DFT results

formula & space group & case & measured & method & remark & result \\
\hline
PdRb4S & No. 141 & - & - & r2SCAN+rVV10 & - & highest hole effective mass in any crystal direction 2.39 m_0; splitting between the top two valence bands at the VBM 0.78 eV; smallest splitting between the lowest and next conduction bands near the conduction band minimum 0.53 eV; smallest energy separation to the next band among states near the valence band maximum 0.66 eV; mean effective mass m* of the heavier charge carrier 1.62 m_0 \\
RhLi3 & No. 164 & - & - & r2SCAN+D4, from the Fermi surface & - & average plasma frequency ωp 4.84 eV \\
ZnCuRbI6 & No. 3 & - & - & hybrid DFT (HSE06) & - & calculated bandgap energy 1.57 eV \\
CsCl-type rubidium iodide & - & - & - & r2SCAN+rVV10 & - & magnetization M 0.00 μ_B/atom \\
Th2Sb2AsS & No. 99 & pair: As S & - & PET-MAD, in a cluster expansion on structures that the potential relaxed and DFT didn't & not scaled to DFT & antisite concentration at 1000 K from a DFT-scaled cluster expansion of a machine-learned potential 50 %; energy of ordering from an MLFF-trained cluster expansion scaled to density functional theory -11 meV/atom \\
AlZrAu2 & No. 225 & - & - & DFT (r2SCAN) & - & width of the hyperbolic energy window 0.00 eV; C*ab 4; CIE L* 79; red–green coordinate a* 1; b* 4; lowest plasma energy Ep over electric-field directions 5.49 eV \\
LiCaTeI & P4/mmm & - & - & r2SCAN+rVV10 & - & calculated EP at the smallest direct gap 3.56 eV \\
Zr2SnB2 & R-3m & - & - & DFT (r2SCAN) & - & formation enthalpy -0.80 eV atom⁻¹ \\
Rh2Li2Se3S & No. 156 & temperature: 300, bands: hse06, carriers: holes, doping: 19 & - & strained cells' levels (r2SCAN, without spin-orbit coupling) & - & DP constant for holes 0.7 eV \\
HgCa3Ge & No. 129 & - & - & DFT (r2SCAN) & - & average volume per atom 29.1 A^3/atom \\
Ba2CoCrO6 & Fm-3m & - & - & r2SCAN+U & - & maximum on-site magnetic moment 2.63 Bohr magnetons; μ_0M_s 0.00 T; E(lowest non-FM order) − E(FM) -18 meV per magnetic atom \\
UO3 (uranium(VI) oxide) & No. 194 & - & UO3 (phase not stated): density = 7.29 g/cm³ (288 to 298 K) & r2SCAN+D4 & - & mass per unit volume 9.35 g/cm³; energy relative to competing phases 47 meV/atom \\
K2ZnSn & Cmcm & carriers: electrons & - & full matrix elements in PBEsol, on HSE06's bands & - & μn computed using full matrix elements 54 cm²/(V s) \\
NaInBr2 & P4/mmm & - & - & r2SCAN+rVV10, with polar phonons by Feynman's polaron & - & large-polaron mass m_pol (electrons) 0.348 m_0; phonon-renormalized hole mass (Fröhlich polaron) 0.254 m_0 \\
SrS2 (strontium disulfide) & No. 140 & - & SrS2 (C2/c): band gap = 2.47 eV (nanostructure, diffuse reflectance) & hybrid DFT (HSE06) & - & calculated bandgap energy 2.34 eV \\
AmCl3 (americium(III) chloride) & No. 176 & - & - & DFT (r2SCAN) & - & magnetization M 1.50 μ_B/atom \\